Simulation summary

At the MACE-MPA-0 (machine-learned potential) level, Y2CaSe4 [Fd-3m] shows a polycrystalline longitudinal sound velocity of 3.637 km s⁻¹, a transverse sound velocity v_t of the polycrystalline aggregate of 1.382 km s⁻¹ and an elastic-constant Debye temperature T_D of 147.9 K.
At the MACE-MPA-0 (machine-learned potential) level, L12 AuNi3 shows a polycrystalline longitudinal sound velocity of 4.738 km s⁻¹, a transverse sound velocity v_t of the polycrystalline aggregate of 2.490 km s⁻¹ and an elastic-constant Debye temperature T_D of 355.6 K.
At the LDA level, cubic Mg2Sn shows a polycrystalline longitudinal sound velocity of 4.935 km s⁻¹, a transverse sound velocity v_t of the polycrystalline aggregate of 2.904 km s⁻¹ and an elastic-constant Debye temperature T_D of 327.8 K. Experiment gives Mg2Sn (Fm-3m) a Debye temperature of 340 K (from elastic constants, from measured elastic constants).
At the CHGNet 0.3.0 (machine-learned potential) level, cubic perovskite CsPbBr3 shows a polycrystalline longitudinal sound velocity of 2.282 km s⁻¹, a transverse sound velocity v_t of the polycrystalline aggregate of 0.859 km s⁻¹ and an elastic-constant Debye temperature T_D of 82.35 K.
At the MACE-MPA-0 (machine-learned potential) level, perovskite-type Sc3BIn shows a polycrystalline longitudinal sound velocity of 5.639 km s⁻¹, a transverse sound velocity v_t of the polycrystalline aggregate of 3.442 km s⁻¹ and an elastic-constant Debye temperature T_D of 416.0 K.
At the MACE-MPA-0+D3(BJ) (machine-learned potential) level, Sr2TiPbO6 [Fm-3m] shows a polycrystalline longitudinal sound velocity of 6.114 km s⁻¹, a transverse sound velocity v_t of the polycrystalline aggregate of 3.361 km s⁻¹ and an elastic-constant Debye temperature T_D of 467.1 K.
According to MACE-MPA-0 (machine-learned potential), Mo3Pd [Pm-3m] (on the lattice of Mo3Ni) has a polycrystalline longitudinal sound velocity of 6.265 km s⁻¹, a transverse sound velocity v_t of the polycrystalline aggregate of 2.583 km s⁻¹ and an elastic-constant Debye temperature T_D of 357.4 K.
At the MACE-MPA-0 (machine-learned potential) level, YAuAl [F-43m] shows a polycrystalline longitudinal sound velocity of 3.604 km s⁻¹, a transverse sound velocity v_t of the polycrystalline aggregate of 1.716 km s⁻¹ and an elastic-constant Debye temperature T_D of 197.9 K.